At the LDA level, NbAlCo (#194) (cell parameters taken from NbRuCo) shows a density of states within about 0.2 eV of the Fermi level of 0.526 states/eV per atom and a largest spin moment on one atom of 0.000 μB.
According to PBEsol, ordered Ge0.5Si0.5O2 (#8) (Cm chemical order, 75% hetero-pairs) has a calculated band gap of 4.44 eV.
According to LDA, ZnGeSe (P3m1) has a calculated band gap of 0.00 eV.
According to rVV10, C22H18N2O2S4 (P21/c) (at 2 GPa) has a volume of 9.7 Å³/atom. Experiment gives C22H18N2O2S4 (P21/c) at ambient pressure a volume of 11.51 Å³/atom (298 K, diffraction).
According to rev-vdW-DF2, CuP2CrSe6 (#5) has an energy of formation of -0.19 eV/atom.
At the r²SCAN+D3(BJ) level, Cd2SnGeS6 (#146) shows a calculated band gap of 0.76 eV.
According to PBEsol0, PbMn2F6 (#162) (FM spin arrangement) has a largest spin moment on one atom of 4.636 μB.
According to PBEsol, LaY2O4 (#63) ((001) biaxial strain, ε∥ = +1.5%, ε⊥ = 0) has an energy relative to the unstrained cell of 7.179 meV/atom and a mean in-plane stress, positive in tension of 5.135 GPa.
According to HSE06, RuAgF6 (#163) (at 5 GPa) has a mean electron mass of 3.30 m_e.
According to r2SCAN, B19 TiPt (#51) (+4.5% strain applied along the [010] axis) has a density of states within about 0.2 eV of the Fermi level of 1.018 states/eV per atom, a mean Fermi velocity of 2.839 10⁵ m/s, an energy relative to the unstrained cell of 26.56 meV/atom and a uniaxial stress, positive in tension of 10.78 GPa.
According to r²SCAN+D3(BJ), C7H7Cl2CuN7 (#2) (at 3 GPa) has a volume of 10.1 Å³/atom. Experiment gives C7H7Cl2CuN7 (P-1) at ambient pressure a volume of 12.40 Å³/atom (173 K, diffraction).
At the GAM level, TiCoCuZn (F-43m) (remark: doubtful) shows a longitudinal speed of sound in a polycrystal of 5.060 km/s, a transverse speed of sound in a polycrystal of 2.758 km/s and an elastic Debye temperature of 386.0 K.
At the r2SCAN level, CoPtAg2Al4 (#99) shows an elastic constant C13 of 119.5 GPa, an elastic constant C33 of 148.5 GPa, an elastic constant C44 of 66.51 GPa, a largest spin moment on one atom of 0.982 μB, an orbital moment of the most magnetic element of 0.025 μB and a Poisson's ratio (Hill average) of 0.337.
According to PBEsol, Ti2Co4GaAl (#123) has a net moment of 0.18 μB/atom.
At the PBEsol level, chalcopyrite AgAlSe2 (-1.6% strain applied along the [110] axis) shows a volume of 24.0 Å³/atom. Measurements on unstrained AgAlSe2 (I-42d) find a volume of 23.83 Å³/atom (diffraction).
At the PBEsol level, Ga4AlAsP4 (#44) (remark: doubtful) shows a mean electron mass of 0.32 m_e.